Q: What does DFT-r2SCAN give for KAg3Cd(CN)6 [C2]?
A: The enthalpy of formation is 0.24 eV per atom.

Task: estimate the DFT-r2SCAN result for monoclinic Bi1 K1 Pt1 [P21/m, #11] (spin-unpolarized).
Answer: enthalpy of formation -0.38 eV per atom

Q: What does DFT-r2SCAN give for Lu3Co2In4 [P-6]?
A: The volume is 20.6 Å³ per atom.

Q: What does DFT-PBE give for HoCoIn5 [P4/mmm]?
A: The volumetric mass density is 8.41 g/cm³, the ΔE vs. competing phases is 0 meV/atom and the density of states at the Fermi energy is 0.38 per eV per atom.

Task: estimate the DFT-r2SCAN result for orthorhombic Co1 Cr1 Si1 [Pnma, #62].
Answer: modulus of rigidity (G) 125 GPa and modulus of elasticity in tension 301 GPa

Task: estimate the DFT-r2SCAN result for tetragonal Bi1 N2 U2 [I4/mmm, #139].
Answer: enthalpy of formation -1.41 eV per atom

Q: What does DFT-r2SCAN give for hexagonal Co7 Ge1 [P-6m2, #187]?
A: The largest local moment is 1.94 μ_B, the magnetization is 1.57 T, the unsigned degree of spin polarisation at EF is 67 % and the ferromagnetic stabilization energy relative to the lowest competing magnetic order is 113.8 meV per magnetic atom.

Q: What does DFT-HSE06 give for Na2O [Pnma]?
A: The computed band gap is 2.47 eV.

Task: estimate the DFT-r2SCAN result for trigonal Cu1 Lu1 Te2 [P3m1, #156].
Answer: enthalpy of formation -0.96 eV per atom

Q: What does r2SCAN+U give for Rb4Cr2I7Br2 [Cmm2]?
A: The volumetric mass density is 3.70 g/cm³ and the ΔE vs. competing phases is 51 meV/atom.

Q: What does DFT-r2SCAN give for orthorhombic Ca1 Fe3 O5 [Cmcm, #63]?
A: The volume is 10.5 Å³ per atom.
Measurements on Ca1 Fe3 O5 (Cmcm) find a volume of 10.62 Å³/atom (diffraction).

Task: estimate the DFT-PBE result for orthorhombic B1 Be3 Ir2 Ni2 [Cmmm, #65].
Answer: volume 9.8 Å³ per atom